DFT results

| Crystal | Space group | Case | Method | Remark | Result | measured |
|---|---|---|---|---|---|---|
| BeAg2I4 | I-42m | Br substituting for I, 25% Br | HSE06 | - | calculated widest gap near the Fermi level 3.566 eV; calculated gap between filled and empty levels 3.566 eV | - |
| Ag2ZnSnS3Te | #1 | point defect P_Te, 1/4 substitution | HSE06 | doubtful: a hybrid seldom loses a moment, so this one has probably kept a false state from its start | calculated widest gap near the Fermi level 0.708 eV; calculated gap between filled and empty levels 0.000 eV; net spin moment of the cell 0.000 μB; largest spin moment on one atom 0.006 μB | - |
| Ag2PtF6 | #148 | point defect Zn_Ag, 1/8 substitution | PBEsol | - | calculated widest gap near the Fermi level 1.304 eV; calculated gap between filled and empty levels 0.000 eV | - |
| ZnCN2 | #5 | point defect Ca_Zn, 1/8 substitution | HSE06 | - | calculated widest gap near the Fermi level 4.750 eV; calculated gap between filled and empty levels 4.750 eV | undoped ZnCN2 (I-42d): band gap 4.32 eV (indirect gap) |
| elpasolite Cs2NaSbCl6 | - | point defect Na_i⁰, supercell of 30 atoms | r2SCAN | - | calculated widest gap near the Fermi level 1.898 eV; calculated gap between filled and empty levels 1.172 eV | - |
| PtOF2 | - | point defect Cl_F (2-fold site) in a sheet, 1/16 substitution | r2SCAN | doubtful: the cell isn't fully relaxed | calculated widest gap near the Fermi level 0.892 eV; calculated gap between filled and empty levels 0.892 eV | - |
| scheelite-type BaWO4 | I41/a | Cu substituting for W, 25% Cu | PBEsol | doubtful: the cells may be in different spin or electronic states, so their differences needn't come from the stated change | calculated widest gap near the Fermi level 3.654 eV; calculated gap between filled and empty levels 0.272 eV | - |
| ScOI | - | F substituting for O (site 2 of 2) in a sheet, 1 in 8 | HSE06 | - | calculated widest gap near the Fermi level 2.946 eV; calculated gap between filled and empty levels 0.000 eV | - |